Computed values

| compound | symmetry | theory | remark | result | observed |
|---|---|---|---|---|---|
| Hf4ZrTi2IrSi8 | No. 6 | r²SCAN | - | ρ 8.538 g/cc; mean nearest-neighbour (NN) spacing 2.530 Å; lattice constant a 6.635 Å; b lattice parameter 3.778 Å; c-axis lattice parameter 10.23 Å; conventional unit-cell parameter β 90.58 degrees | - |
| scandium indium gallium nitride Sc2InGa2N5 | No. 44 | GGA-PBEsol | - | ρ 6.372 g/cc; mean nearest-neighbour (NN) spacing 2.155 Å; lattice constant a 3.121 Å; b lattice parameter 4.477 Å; c-axis lattice parameter 15.45 Å; average bond length from Ga to its 6 closest atoms 2.170 Å | - |
| Nb2MoCo9 | R3m | GGA-PBEsol | - | ρ 9.911 g/cc; mean nearest-neighbour (NN) spacing 2.447 Å; lattice constant a 5.064 Å; c-axis lattice parameter 18.38 Å; average bond length from Nb to its 12 closest atoms 2.543 Å | - |
| cesium potassium fluoride Cs3KF4 | No. 221 | r²SCAN | - | ρ 4.171 g/cc; mean nearest-neighbour (NN) spacing 2.946 Å; lattice constant a 5.892 Å; average bond length from Cs to its 6 closest atoms 2.946 Å; average bond length from K to its 6 closest atoms 2.946 Å | - |
| LiAlSi2O6 | No. 15 | GGA-PBE | - | ρ 3.071 g/cc; mean nearest-neighbour (NN) spacing 1.695 Å; lattice constant a 9.634 Å; b lattice parameter 8.469 Å; c-axis lattice parameter 5.274 Å; conventional unit-cell parameter β 110.7 degrees | density 3.19 g/cm³ (spodumene, single crystal, 298 K), a = 5.22, b = 8.395, c = 9.099 Å (monoclinic pyroxene (alpha-spodumene), single crystal, 294 K, I2/a setting, single-crystal X-ray diffraction, on the paper's own axes) |
| indium gallium oxide InGaO3 | No. 155 | GGA-PBEsol | - | ρ 6.886 g/cc; mean nearest-neighbour (NN) spacing 2.031 Å; lattice constant a 5.284 Å; c-axis lattice parameter 13.92 Å; average bond length from Ga to its 6 closest atoms 2.028 Å | - |
| indium aluminum gallium oxide InAlGa2O6 | No. 146 | GGA-PBE | - | ρ 5.961 g/cc; mean nearest-neighbour (NN) spacing 1.956 Å; lattice constant a 5.132 Å; c-axis lattice parameter 13.82 Å; average bond length from Ga to its 6 closest atoms 2.050 Å; average bond length from Al to its 6 closest atoms 1.948 Å | - |
| Sn4TeSe3 | No. 221 | GGA-PBE | - | ρ 5.991 g/cc; mean nearest-neighbour (NN) spacing 3.075 Å; lattice constant a 6.150 Å; average bond length from Te to its 6 closest atoms 3.075 Å; average bond length from Se to its 6 closest atoms 3.075 Å | - |
| HfZrGeSiO8 | No. 82 | GGA-PBE | - | ρ 6.685 g/cc; mean nearest-neighbour (NN) spacing 1.799 Å; lattice constant a 4.831 Å; c-axis lattice parameter 10.61 Å; average bond length from Hf to its 8 closest atoms 2.202 Å; average bond length from Zr to its 8 closest atoms 2.228 Å | - |
| Pt3TeSSe4 | No. 8 | PBE+D3(BJ) | - | ρ 9.699 g/cc; mean nearest-neighbour (NN) spacing 2.502 Å; lattice constant a 6.565 Å; b lattice parameter 11.37 Å; c-axis lattice parameter 4.865 Å; conventional unit-cell parameter β 90.69 degrees | - |
| Hf5ZrAlGaN2 | Cm | GGA-PBEsol | - | ρ 11.30 g/cc; mean nearest-neighbour (NN) spacing 2.341 Å; lattice constant a 11.28 Å; b lattice parameter 3.304 Å; c-axis lattice parameter 8.736 Å; conventional unit-cell parameter β 90.02 degrees | - |
| Mg3ZnSnSiO8 | No. 160 | r²SCAN | - | ρ 4.691 g/cc; mean nearest-neighbour (NN) spacing 1.868 Å; lattice constant a 5.933 Å; c-axis lattice parameter 14.39 Å; average bond length from Mg to its 6 closest atoms 2.088 Å; average bond length from Zn to its 6 closest atoms 2.109 Å | - |
| KMg4AsO3 | No. 187 | GGA-PBE | - | ρ 2.636 g/cc; mean nearest-neighbour (NN) spacing 2.145 Å; lattice constant a 6.585 Å; c-axis lattice parameter 4.349 Å; average bond length from Mg to its 2 closest atoms 1.951 Å | - |
| Cs2Ag4Cl4IBr | No. 6 | GGA-PBEsol | - | ρ 4.663 g/cc; mean nearest-neighbour (NN) spacing 2.742 Å; lattice constant a 7.739 Å; b lattice parameter 5.754 Å; c-axis lattice parameter 8.815 Å; conventional unit-cell parameter β 108.4 degrees | - |
| Zn6SeSTe4 | No. 5 | GGA-PBEsol | - | ρ 5.520 g/cc; mean nearest-neighbour (NN) spacing 2.478 Å; lattice constant a 5.890 Å; b lattice parameter 17.61 Å; c-axis lattice parameter 5.879 Å; conventional unit-cell parameter β 90.01 degrees | - |
| Ba5Sr3Zn4S12 | Pm | GGA-PBE | - | ρ 4.217 g/cc; mean nearest-neighbour (NN) spacing 2.616 Å; lattice constant a 8.790 Å; b lattice parameter 4.202 Å; c-axis lattice parameter 17.01 Å; conventional unit-cell parameter β 90.31 degrees | - |
| Ga2In2AsPSb2 | No. 6 | GGA-PBE | - | ρ 5.145 g/cc; mean nearest-neighbour (NN) spacing 2.546 Å; average bond length from As to its 4 closest atoms 2.637 Å; average bond length from P to its 4 closest atoms 2.561 Å | - |
| Al3GaPAs2Sb | No. 8 | GGA-PBE | - | ρ 3.854 g/cc; mean nearest-neighbour (NN) spacing 2.472 Å; lattice constant a 8.203 Å; b lattice parameter 8.213 Å; c-axis lattice parameter 5.797 Å; conventional unit-cell parameter β 90.08 degrees | - |
| hafnium cobalt platinum silicide Hf2CoPt3Si4 | No. 8 | GGA-PBEsol | - | ρ 12.35 g/cc; mean nearest-neighbour (NN) spacing 2.403 Å; lattice constant a 10.84 Å; b lattice parameter 3.803 Å; c-axis lattice parameter 7.773 Å; conventional unit-cell parameter β 110.9 degrees | - |
| GeSiO4 | No. 5 | GGA-PBE | - | ρ 2.803 g/cc; lattice constant a 9.004 Å; b lattice parameter 5.095 Å; c-axis lattice parameter 8.509 Å; conventional unit-cell parameter β 90.91 degrees | - |
| Au3Cu2BiIn2Sn | No. 156 | GGA-PBE | - | ρ 10.24 g/cc; mean nearest-neighbour (NN) spacing 2.754 Å; lattice constant a 4.602 Å; c-axis lattice parameter 11.27 Å; average bond length from Bi to its 10 closest atoms 3.104 Å; average bond length from Cu to its 10 closest atoms 3.044 Å | - |
| W2Ti2S5Te3 | No. 8 | r2SCAN+D3(BJ) | - | ρ 6.573 g/cc; mean nearest-neighbour (NN) spacing 2.482 Å; lattice constant a 26.15 Å; b lattice parameter 3.312 Å; c-axis lattice parameter 5.932 Å; conventional unit-cell parameter β 98.15 degrees | - |
| Mg2Ti3SnO10 | Cm | DFT-LDA | - | ρ 4.269 g/cc; mean nearest-neighbour (NN) spacing 1.900 Å; lattice constant a 9.797 Å; b lattice parameter 3.749 Å; c-axis lattice parameter 9.975 Å; conventional unit-cell parameter β 90.92 degrees | - |
| alpha-cesium lead bromide | - | r²SCAN | - | ρ 4.585 g/cc; mean nearest-neighbour (NN) spacing 3.218 Å; lattice constant a 5.944 Å; average bond length from Br to its 2 closest atoms 2.972 Å | a = 5.874 Å (cubic perovskite); CsPbBr3 (orthorhombic, Pnma): density 4.86 g/cm³ |
| spinel ZnFe2O4 | Fd-3m | GGA-PBEsol | not the ground state | ρ 5.551 g/cc; mean nearest-neighbour (NN) spacing 1.967 Å; lattice constant a 8.325 Å; average bond length from Zn to its 4 closest atoms 1.955 Å | density 5.33 g/cm³ (spinel, specific gravity), a = 8.416 Å (spinel) |
| RbO3 | I4/mcm | GGA-PBE | - | ρ 2.772 g/cc; mean nearest-neighbour (NN) spacing 1.792 Å; lattice constant a 9.145 Å; c-axis lattice parameter 7.649 Å; average bond length from Rb to its 8 closest atoms 3.052 Å | - |
| osmium ruthenium phosphide Os3RuP8 | No. 12 | GGA-PBEsol | - | ρ 8.781 g/cc; mean nearest-neighbour (NN) spacing 2.274 Å; lattice constant a 10.19 Å; b lattice parameter 5.799 Å; c-axis lattice parameter 5.884 Å; conventional unit-cell parameter β 90.03 degrees | - |
| Na2HfWO6 | R-3 | GGA-PBE | - | ρ 6.793 g/cc; mean nearest-neighbour (NN) spacing 2.049 Å; lattice constant a 5.567 Å; c-axis lattice parameter 13.78 Å; average bond length from Na to its 3 closest atoms 2.435 Å | - |
| SnGe3Se4 | Pm-3m | GGA-PBEsol | - | ρ 5.921 g/cc; mean nearest-neighbour (NN) spacing 2.839 Å; lattice constant a 5.677 Å; average bond length from Ge to its 6 closest atoms 2.839 Å | - |
| Si5Ge3 | No. 215 | GGA-PBE | - | ρ 3.451 g/cc; mean nearest-neighbour (NN) spacing 2.396 Å; lattice constant a 5.566 Å; average bond length from Si to its 4 closest atoms 2.404 Å; average bond length from Ge to its 4 closest atoms 2.420 Å | - |
| TaNb3C4 | Pm-3m | r²SCAN | - | ρ 9.399 g/cc; mean nearest-neighbour (NN) spacing 2.238 Å; lattice constant a 4.476 Å; average bond length from Ta to its 6 closest atoms 2.238 Å; average bond length from Nb to its 6 closest atoms 2.238 Å | - |
| Y2Lu2S5O | No. 5 | r²SCAN | - | ρ 5.220 g/cc; mean nearest-neighbour (NN) spacing 2.476 Å; lattice constant a 11.65 Å; b lattice parameter 6.531 Å; c-axis lattice parameter 6.847 Å; conventional unit-cell parameter β 120.7 degrees | - |